GGA-PBEsol gives CuAlSi$_2$O$_6$ in C2/c, monoclinic a lattice constant a of 10.66 Å, a b of 11.10 Å and a c of 5.316 Å.
GGA-PBEsol gives the point defect Zr$_{Ti}$ in rhombohedral barium titanate (+1% biaxial strain in the (0001) plane, 1/7 doping) a lattice constant a of 5.706 Å, a c of 6.977 Å, a doped-site bond distance d$_{avg}$, averaged over the 3 nearest neighbours of 2.051 Å and a per-atom volume change ΔV/V$_0$ of 0.781 %.
Experimentally, KPt2S3 (R-3m) has a = 7.01, c = 19.14 Å (rhombohedral R-3m, hexagonal axes, single crystal, X-ray diffraction). r²SCAN gives KPt$_2$S$_3$ in R-3m, rhombohedral a lattice constant a of 7.091 Å and a c of 19.18 Å.
Experiment gives Na2MnCl4 (Pbam) a = 6.93, b = 11.86, c = 3.86 Å (diffraction, on the paper's own axes) and a density of 2.54 g/cm³ (Sr2PbO4 type, single crystal, X-ray density). GGA-PBE gives Na2MnCl4 in Pbam a lattice constant a of 6.987 Å, a b of 12.08 Å, a c of 3.880 Å, a density of 2.462 g/cc, an average nearest-neighbor distance of 2.625 Å and a shortest interatomic distance of 2.499 Å.